Calculated properties

We ran r2SCAN meta-GGA on Hf1 N6 Zr5 in P-6m2, no. 187 and found that its atomic volume is 12.0 Å3/atom.

When WCu in P63/mmc is calculated with r²SCAN+SOC, the atomic volume is 15.0 Å3/atom.

When F4 La1 O4 Y3 in I4mm, no. 107 is calculated with SCAN+rVV10, the atomic volume is 13.9 Å3/atom.

When Ir3Cu in R-3m is calculated with MACE-MPA-0 (machine-learned potential), the atomic volume is 14.0 Å3/atom.

We ran DFT-LDA on C2 Nb1 Sc1 in R-3m, no. 166 and found that its atomic volume is 11.3 Å3/atom.

We ran Stillinger-Weber (force field) on CdHg5Se2Te4 in Cm and found that its atomic volume is 31.7 Å3/atom.

We ran HSE06 hybrid DFT on cadmium sulfide in R3m, no. 160 (biaxially strained by +1.5% in the (0001) plane) and found that its atomic volume is 25.9 Å3/atom. When unstrained CdS (F-43m) is measured, the volume is 24.81 Å³/atom (diffraction).

When Cu1 Rh1 Te4 in P2/m, no. 10 (4 GPa) is calculated with MACE-MPA-0 (machine-learned potential), the atomic volume is 23.3 Å3/atom.